| formula | space group | case | method | remark | result | measured |
|---|---|---|---|---|---|---|
| Cs2Ba2Cl3Br3 | Pmm2, no. 25 | - | MS2 | doubtful | hole effective mass mh* harmonically averaged over directions 2.578 m₀ | - |
| Sn2HfZrO6 | Fm-3m, no. 225 | - | HSE06@PBE | - | calculated energy band gap 2.74 eV | - |
| Pb2Si | Imm2, no. 44 | - | r2SCAN | - | theoretical density 7.308 g/cm^3; mean nearest-neighbor separation 2.739 Å; unit cell dimension a 4.500 Å; lattice parameter b 13.66 Å; length of lattice vector c 6.544 Å; average nearest-neighbor distance at the 4-coordinate Pb site 2.846 Å | - |
| In3Ga2AlP6 | C222, no. 21 | - | PET-OMAD-S (machine-learned potential) | without LO-TO splitting | highest-frequency Γ mode without LO–TO splitting 408 cm⁻¹ | - |
| LiCuIn2Se4 | I-4, no. 82 | biaxially strained by -1.2% in the (001) plane | HSE06 | - | calculated energy band gap 1.38 eV | unstrained LiCuIn2Se4 (alloy, I-42d): band gap = 1.5 eV |
| SiSn | Cm, no. 8 | biaxially strained by +2% in the (100) plane | PET-OMAD-S (machine-learned potential) | - | mean atomic volume 27.4 Å3/atom | - |
| AlB2P2As | P3m1, no. 156 | - | PBE | - | single-crystal elastic constant C33 286.9 GPa; single-crystal elastic constant C44 72.77 GPa; Poisson's ratio νH in the Hill approximation 0.195; theoretical Vickers hardness (Hv, empirical model) 12.89 GPa; polycrystalline longitudinal elastic wave velocity vl 8.218 km/s; speed of sound (shear waves, polycrystal) 5.058 km/s | - |
| AlB4N4P | R3m | +1.5% biaxial strain in the (0001) plane, other dimensions held | PBE | - | DOS within ~0.2 eV of EF 0.029 states/eV per atom; E(ε) − E(0) 6.096 meV/atom; average in-plane stress (σxx + σyy)/2 (tensile > 0) 8.199 GPa | - |
| tetragonal CsO2 | I4/mmm | at 6 GPa | MACE-MPA-0 (machine-learned potential) | - | mean atomic volume 20.1 Å3/atom | CsO2 (I4/mmm) at ambient pressure: volume = 24.55 Å³/atom (diffraction) |
| Lu2Fe3Si5 | Ibam, no. 72 | - | PBE | without LO-TO splitting | highest-frequency Γ mode without LO–TO splitting 439 cm⁻¹ | - |
| maricite-type MgAgVO4 | - | - | PBE+U | - | mean atomic volume 12.5 Å3/atom | - |
| Nb2WMoSe8 | Imm2, no. 44 | - | optB88-vdW | doubtful: it includes the strain energy of another functional's geometry | enthalpy of formation -0.73 eV per atom | - |
| ZrSnTe4 | P3m1, no. 156 | in the unit cell of TiSnTe4 | rev-vdW-DF2 | - | DOS within ~0.2 eV of EF 0.456 states/eV per atom | - |
| Sr3CaSe4 | Cmmm, no. 65 | biaxially strained by -0.8% in the (001) plane | PET-OMAD-S+D3(BJ) (machine-learned potential) | - | mean atomic volume 27.2 Å3/atom | - |
| CeAsO | P4/nmm | - | PBE | doubtful | DOS within ~0.2 eV of EF 1.731 states/eV per atom | - |
| Sb2O2Te | R3m, no. 160 | - | HSE06@PBE | - | calculated minimum direct band gap 1.161 eV | - |